Simulation summary

Within r2SCAN with independent particles and HSE06's gap, where absorption reaches 1 per μm, Se$_5$Th$_2$ (Pbcn) (at the r²SCAN equilibrium geometry) is found to have a calculated optical band gap of 1.42 eV.
When Ge3Ru2 (P-4c2) is measured, the band gap is 0.34 eV (tetragonal (high-temperature), high-temperature phase, from resistivity, resistivity vs temperature). tetragonal Ge$_3$Ru$_2$ (at the r²SCAN equilibrium geometry) was studied in r2SCAN with independent particles and HSE06's gap, where absorption reaches 1 per μm, where its calculated optical band gap equals 1.50 eV.
Within r2SCAN with independent particles and G0W0's gap, where absorption reaches 1 per μm, natisite-type GeLi$_2$O$_5$Ti (at the r²SCAN equilibrium geometry) (remark: by direct transitions alone, 0.49 eV above the indirect gap) is found to have a calculated optical band gap of 7.01 eV.
Experiment gives Br9Rb3Sb2 (P-3m1) an optical gap of 2.48 eV (at an unstated temperature). Br$_9$Rb$_3$Sb$_2$ (P$\bar{3}$m1) (lattice parameters and atomic positions from r2SCAN+rVV10) was studied in G0W0 and the Wannier-Mott model, for the lowest exciton, which may be dark or indirect (remark: with the binding by the Wannier–Mott model), where its calculated optical band gap equals 2.94 eV.